Simulation summary

GaAlS2Se (Cmc21) | DFT-r2SCAN (remark: doubtful: it includes the strain energy of another functional's geometry) | formation energy per atom -0.89 eV/atom
orthorhombic ordered Zr₂CuAuAl₀.₅Ga₁.₅ (Cmm2) | MACE-MPA-0 (machine-learned potential) | polycrystalline shear wave velocity 2.223 km s⁻¹ | elastic Debye temperature θD 275.1 K
rhombohedral Pt₃Cu₂ (R-3m), neutral Cu vacancy, 35-atom cell, Cu-rich | DFT-PBEsol | E_form 1.36 eV
monoclinic TiMoTaC₃ (C2/m), (010) facet, 9.3 Å film | DFT-PBEsol | average DOS within approximately ±0.2 eV of the Fermi level 0.516 states/eV per atom
HfZrTiS6 (Cm) | HSE06+D3 | calculated energy gap 1.37 eV
Ta4VPd (Amm2) | DFT (LDA) (remark: doubtful: it includes the strain energy of another functional's geometry) | mixing enthalpy with respect to Cmmm V₅Pd and Cmmm Ta₅Pd 15.09 meV atom⁻¹
tetragonal SrPdRuGe₂ (I-4m2) | DFT-r2SCAN | a-axis length 4.205 angstrom | length of lattice vector c 10.97 angstrom | mass density 7.542 g cm⁻³ | mean NN distance 2.638 angstrom | min. internuclear distance 2.471 angstrom
YSc2Cu (Cmcm) | r2SCAN+SOC | average DOS within approximately ±0.4 eV of the Fermi level 0.993 states/eV per atom
hexagonal nickel dioxide (P6₃mc), atomically thin sheet, 1 layer | DFT (LDA) | conduction band minimum below the vacuum level 7.06 eV
CdS (R3m), (11-20) surface, 8.2 Å film | N12-SX (remark: doubtful: it includes the strain energy of another functional's geometry) | specific surface energy 0.35 J/m2
trigonal Sc₃NiAu₂ (P-3m1), (10-10) facet, 12.1 Å film | BLYP | work function 3.10 eV
tetragonal Pt₃Ni₂Au (P4/mmm), (110) facet, 3.9 Å film | DFT-PBEsol | calculated energy gap 0.00 eV
monoclinic BiSb₃S₂Te₄ (Pm) | HSE06+D3 | a-axis length 7.405 angstrom | b 4.167 angstrom | length of lattice vector c 10.35 angstrom | mass density 6.132 g cm⁻³ | mean NN distance 2.780 angstrom | angle between the a and c axes of the conventional cell 103.0 °
monoclinic PtS₂Cl₂ (C2/m), atomically thin sheet, 4 layers | r2SCAN+rVV10 | valence band maximum below the vacuum level 7.04 eV
A15 V₃Ge (Pm-3n), Sb at the Ge position, 1 in 8 | BEEF-vdW | average DOS within approximately ±0.4 eV of the Fermi level 1.272 states/eV per atom
cubic HfCo₅ (F-43m) | HISS | average DOS within approximately ±0.4 eV of the Fermi level 0.443 states/eV per atom
CoPt4Pd (P4/mmm) | PBEsol+DMFT | largest long-lived d-shell local moment in the paramagnetic state 1.480 μ_B | max. instantaneous d moment 1.874 μ_B | ratio of the quasiparticle effective mass to the band mass 2.134
half-Heusler TiPtGe, Ru at the Ge position, 1 in 8 | MACE-MPA-0+D3(BJ) (machine-learned potential) | substitutional energy 3.18 eV
monoclinic ordered Mg₀.₅Zn₀.₅Ga₂O₄ (C2/m) | DFT-r2SCAN | a-axis length 10.12 angstrom | b 5.918 angstrom | length of lattice vector c 5.808 angstrom
NaRhS2 (P-3m1) | HSE12s | calculated energy gap 2.38 eV
orthorhombic SrMgAgAl₂ (Imm2) | DFT-PBEsol | average DOS within approximately ±0.4 eV of the Fermi level 0.498 states/eV per atom
orthorhombic CdVO₃ (Pnma) | DFT-PBEsol | mean atomic volume 13.4 A^3/atom [experimental value: volume = 13.39 Å³/atom (diffraction)]
rhombohedral indium(I) sulfide (R-3m) | DFT-r2SCAN | average DOS within approximately ±0.4 eV of the Fermi level 0.311 states/eV per atom
ε-dititanium nitride, (101) facet, 7.7 Å film | DFT-PBEsol | specific surface energy 2.82 J/m2
orthorhombic ordered ZnSe₀.₄Te₀.₆ (Imm2) | Stillinger-Weber (force field) | compression modulus 69 GPa
tetragonal Nb₃Au₂ (I4/mmm), Ga at the Au position, 1 in 10 | DFT-r2SCAN | a-axis length 3.399 angstrom | length of lattice vector c 15.24 angstrom | doped-site bond distance d_avg, averaged over the 14 nearest neighbours 3.021 angstrom | change in average atomic volume -0.482 %
monoclinic Cs₃K₂AgBi₂ (C2/m) | DFT-r2SCAN | a-axis length 11.01 angstrom | b 6.356 angstrom | length of lattice vector c 10.69 angstrom | mass density 4.743 g cm⁻³ | mean NN distance 3.403 angstrom | average distance from Ag to its 2 nearest neighbors 2.773 angstrom
trigonal ordered Rb₀.₅K₀.₅AgTe (P-3m1) | DFT-PBEsol | formation energy per atom -0.61 eV/atom
orthorhombic Ca₄MgS₅ (Immm) | SevenNet-0 (machine-learned potential) | formation energy per atom -1.98 eV/atom
SnF3 (Fm-3m), (001) surface, 13.0 Å film | DFT (LDA) (remark: doubtful: it includes the strain energy of another functional's geometry) | specific surface energy 0.19 J/m2
L12 Mn3Sb (Pm-3m) | DFT (LDA) | average DOS within approximately ±0.2 eV of the Fermi level 1.443 states/eV per atom | mean carrier speed at the Fermi energy 1.825 10⁵ m/s | degree of spin polarisation around EF -13.71 % | largest atomic spin magnetic moment 3.072 μ_B
cubic Ba₂Sr₆Au (Fm-3m), (111) facet, 21.1 Å film | HSE03 (remark: doubtful) | average DOS within approximately ±0.2 eV of the Fermi level 1.173 states/eV per atom